DFT results

Ca₃AsSb [Pm-3m] (in the Ca₃AsBi lattice) was studied in PBEsol, where its mean distance to the nearest neighbour equals 2.950 Å and its mean distance from the Sb site to its 12 nearest neighbours equals 3.853 Å.
Ga4Te2SeS [P3m1] was studied in LDA (remark: without LO-TO splitting), where its highest zone-center phonon equals 303 cm-1.
Within WC, Fe₂CoPt [Cmcm] (strained +4.5% in shear between [010] and [100]) is found to have a density of states within about 0.2 eV of the Fermi level of 0.817 states/eV per atom, a spin polarisation near the Fermi level of -47.55 % and a largest spin moment on one atom of 2.682 μB.
Within r²SCAN, wurtzite manganese selenide (remark: not the ground state) is found to have a largest spin moment on one atom of 4.395 μB.
Within PBEsol, Fe₆GaBi [P-6m2] ((0001)-layered antiferromagnetic order) is found to have a density of states within about 0.2 eV of the Fermi level of 1.053 states/eV per atom, a spin polarisation near the Fermi level of 2.50 %, a largest spin moment on one atom of 1.959 μB and an energy relative to the ferromagnetic start of 146.9 meV per Fe atom.
YNbB4 [Pmmm] was studied in PET-OMAD-S (machine-learned potential), where its lowest optical phonon at the zone centre (negative if imaginary) equals 208.8 cm⁻¹.
CoNi₅O₆ [P-3m1] (-1.2% isotropic strain within the (0001) plane) was studied in PBEsol, where its strain normal to the (0001) plane equals 1.562 %.
Within PET-OMat-S (machine-learned potential), Nb4CrCN4 [R3m] is found to have a lowest optical phonon at the zone centre (negative if imaginary) of 83.37 cm⁻¹.
PbZrO₃ (PZO) [Amm2] (+0.8% isotropic strain within the (010) plane) was studied in PBEsol, where its electron effective mass equals 0.35 m_e.
In₂AlAs₂Sb [Imm2] (+2% axial strain in the [001] direction) was studied in LDA, where its lattice constant a equals 4.242 Å, its lattice constant b equals 4.272 Å, its lattice constant c equals 18.49 Å, its density equals 5.235 g/cm³, its mean distance to the nearest neighbour equals 2.585 Å and its shortest distance from As to its first shell of neighbours equals 2.503 Å.
Within PET-OMAD-S (machine-learned potential), RuCuAl₄ [P4/mmm] (remark: without LO-TO splitting) is found to have a highest zone-center phonon of 392 cm-1.
NiAuIn [P6₃/mmc] was studied in PBEsol, where its density of states within about 0.2 eV of the Fermi level equals 0.567 states/eV per atom.
Within SevenNet-0 (machine-learned potential), LaScO₃ (lanthanum scandate) [P2/m] is found to have a shear modulus (Hill average) of 37.32 GPa, a Young's modulus (Hill average) of 100.1 GPa, a Poisson's ratio (Hill average) of 0.341, a longitudinal speed of sound in a polycrystal of 5.371 km/s, a transverse speed of sound in a polycrystal of 2.636 km/s and an elastic Debye temperature of 362.8 K.
Within PBEsol, ScInN2 [C2/m] (remark: without LO-TO splitting) is found to have a highest zone-center phonon of 582 cm-1.
Within GFN1-xTB (tight binding), SbGa₇PAs₇ [Cm] is found to have a volume of 23.5 Å³/atom.
ordered AlSe₀.₅S₀.₅ [P-3m1] was studied in PBE0@PBE, where its calculated smallest direct gap equals 3.790 eV.
Within SevenNet-l3i5 (machine-learned potential), Hf₂TiO₆ [Immm] is found to have a formation energy of -3.21 eV/atom.
When La2CuO4 (I4/mmm) is measured, a = 3.814, c = 13.15 Å (tetragonal, tetragonal approximation of orthorhombic structure). When La2CuO4 (Cmce) is measured, the density is 7.03 g/cm³ (single crystal, annealed in N2). T′-La2CuO4 [I4/mmm] was studied in PBE, where its density equals 6.583 g/cm³, its mean distance to the nearest neighbour equals 2.221 Å, its lattice constant a equals 4.019 Å, its lattice constant c equals 12.66 Å and its mean distance from the La site to its 4 nearest neighbours equals 2.380 Å.
In the lab, Si (Fd-3m) shows a transverse speed of sound of 5.5 km/s and a Debye temperature of 645 K (compiled low-temperature limit). Within MACE-MPA-0 (machine-learned potential), open-framework silicon (Si24) is found to have a transverse speed of sound in a polycrystal of 4.380 km/s and an elastic Debye temperature of 519.6 K.
calcite-type scandium borate [R-3c] (strained +1.2% in shear between [0001] and [1-100]) was studied in PBEsol (remark: doubtful: differences from other cells or methods may come from unequal k-meshes, smearings or other settings; without LO-TO splitting), where its highest zone-center phonon equals 1217 cm-1.
Within r²SCAN, L21 TmAg₂In is found to have a density of states within about 0.2 eV of the Fermi level of 2.335 states/eV per atom, a mean Fermi velocity of 1.441 10⁵ m/s, a spin polarisation near the Fermi level of -83.31 % and a largest spin moment on one atom of 1.548 μB.
Within PBEsol, ordered Ta₀.₅Nb₀.₅Mo [C2/m] is found to have a volume of 16.3 Å³/atom.
Within PBE, CoNi₂Cu₃ [Pmmm] (-2% axial strain in the [010] direction) is found to have a density of states within about 0.2 eV of the Fermi level of 0.804 states/eV per atom, a spin polarisation near the Fermi level of -56.52 %, a largest spin moment on one atom of 1.737 μB, an energy relative to the unstrained cell of 1.486 meV/atom and a uniaxial stress, positive in tension of -1.974 GPa.
Within mBJ, ordered Mg₀.₂₅Cd₀.₇₅Te [P3m1] is found to have a calculated smallest direct gap of 1.900 eV.